DFT results

When the (11-20) surface of Na2TaNbO6 in R-3 (11.1 Å film) is calculated with HSE06@PBE, the computed direct band gap is 4.691 eV.
When an AuSbTe2(11-20) slab in R3m (4.2 Å thin film) is calculated with DFT-PBEsol (remark: doubtful: the gap is so narrow that the bands may be crossed or inverted), the computed direct band gap is 0.250 eV.
When an atomically thin sheet of gamma-InSe (1L) is calculated with DFT (LDA), the computed direct band gap is 1.524 eV. In the lab, bulk InSe (rhombohedral, R3m) shows a smallest direct gap of 1.35 eV.
When a Hg2CdSe3(11-20) slab in P3m1 (4.3 Å thin film) is calculated with DFT-HSE06, the computed direct band gap is 2.160 eV.
When the (11-20) surface of CdZnTe2 in P3m1 (6.6 Å film) is calculated with PBE0@PBE, the computed direct band gap is 3.375 eV.
When a ZrSiC2(11-20) slab in P63mc (8.2 Å thin film) is calculated with HSE06@PBE (remark: doubtful: the cells may differ in a second way, such as a distortion that only some of them made, so their differences needn't come from the stated change), the computed direct band gap is 1.762 eV.
We ran DFT-r2SCAN on a fluorite-type PbF2(111) slab (17.0 Å thin film) and found that its computed direct band gap is 4.733 eV. In the lab, bulk PbF2 (cubic, Fm-3m) shows a band gap of 5.0 eV.
When MoWS3Se in Cm is calculated with GLLB-SC, the computed direct band gap is 1.904 eV.
When ordered Sc0.5Al0.5N in P3m1 is calculated with DFT-HSE06, the computed direct band gap is 4.494 eV.
We ran PBEsol+D3 on an atomically thin sheet of Sn3S2Se4 in Cm (2 monolayers) and found that its computed direct band gap is 0.660 eV.
When Cd2MgC3N6 in C2/m is calculated with r2SCAN+rVV10, the computed direct band gap is 2.951 eV.
When a slab cut parallel to the (111) plane of Li2Te (≈11 Å thick, Li → In substitution at the outermost Li sites) is calculated with HSE03, the computed direct band gap is 2.311 eV.
We ran HSE06@PBE on a wurtzite ZnS(11-20) slab (3.8 Å thin film) and found that its computed direct band gap is 4.314 eV. Experiment gives bulk ZnS (P63mc) a band gap of 3.87 eV.
When the (110) surface plane of schiavinatoite (BNbO4) (4.4 Å thin film) is calculated with HSE06@PBE, the computed direct band gap is 4.556 eV.
When an α-quartz SiO2(0001) slab (10.9 Å thin film) is calculated with PBE0@PBE, the computed direct band gap is 6.608 eV. Experimentally, bulk SiO2 (P42/mnm) has an optical gap of 8.75 eV (single crystal, 290 K, optical absorption threshold).
We ran DFT (LDA) on GaAlN2 in P3m1 and found that its computed direct band gap is 2.695 eV.